Crystal; Symmetry; Case; Theory; Remark; Result; expt.
Nb2CN; P-3m1; P-3m1-ordered, unlike-pair fraction 8%; WC; -; theoretical band gap 0.00 eV; -
AgAuSn6Bi2; P2; -; DFT (LDA); -; energy of formation -0.01 eV/atom; -
W3Ag; P2/m; -1% uniaxial strain along [010]; EAM (force field); -; volume 16.7 Å³/atom; -
Na2LaYO4; C2/m; -; DFT-PBEsol; -; hole mass (harmonic mean over directions) 1.422 m_e; -
Mg2CuZnS4; P4mm; -; DFT-PBEsol; -; "density 3.930 g/cm³; mean distance to the nearest neighbour 2.457 Å; lattice constant a 3.579 Å; lattice constant c 10.09 Å; mean distance from the Cu site to its 6 nearest neighbours 2.496 Å"; -
Ti2TaWN4; P3m1; (0001) in-plane biaxial strain of -1.5%; DFT-PBEsol; -; "density of states within about 0.2 eV of the Fermi level 0.388 states/eV per atom; energy relative to the unstrained cell 11.30 meV/atom; mean in-plane stress, positive in tension -12.21 GPa"; -
sphalerite (ZnS); -; uniaxial [001] strain of +1.6%; Stillinger-Weber (force field); -; volume 19.8 Å³/atom; unstrained ZnS (F-43m): volume = 19.09 Å³/atom (diffraction)
AuCo2BiO4; C2/m; (001) in-plane biaxial strain of -1%; PET-OMat-S (machine-learned potential); -; "energy relative to the unstrained cell 2.540 meV/atom; mean in-plane stress, positive in tension -3.276 GPa"; -
B1 InAs; -; -; DFT (LDA); doubtful: it includes the strain energy of another functional's geometry; energy relative to the zinc blende structure 128.1 meV/atom; -
ordered Sn0.125Si0.875C; R3m; (0001) in-plane biaxial strain of +0.5%; DFT-PBE; -; "lattice constant a 3.172 Å; lattice constant c 62.16 Å; density 3.784 g/cm³; mean distance to the nearest neighbour 1.905 Å; shortest distance from Si to its first shell of neighbours 1.856 Å; longest distance from Si to its first shell of neighbours 1.935 Å"; -
ordered Sn0.5Ge0.5C7; P-4m2; (001) in-plane biaxial strain of -0.5%; DFT (LDA); -; "energy relative to the unstrained cell 0.860 meV/atom; mean in-plane stress, positive in tension -3.808 GPa"; -
Cr3Fe3Ni2C2; P-4m2; uniaxial [110] strain of -1.6%; DFT-PBEsol; doubtful; "density of states within about 0.2 eV of the Fermi level 1.051 states/eV per atom; spin polarisation near the Fermi level -18.94 %; largest spin moment on one atom 1.629 μB; energy relative to the unstrained cell 2.473 meV/atom; uniaxial stress, positive in tension -4.675 GPa"; -
Ta2PdS6; -; ultrathin sheet; DFT-PBEsol; -; work function 5.52 eV; -
Y3Sc2GaN6; P3m1; (11-20) in-plane biaxial strain of +1.6%; DFT-PBE; -; theoretical smallest direct gap 0.805 eV; -
rutile VO2; P42/mnm; -; PET-OMat-S (machine-learned potential); doubtful: it relaxed to a cell whose proportions differ from the given one's by over 8%; energy relative to the I4/m structure -52.05 meV/atom; -
Au2In3Sb; R3m; -; PET-OMAD-S (machine-learned potential); -; volume 23.9 Å³/atom; -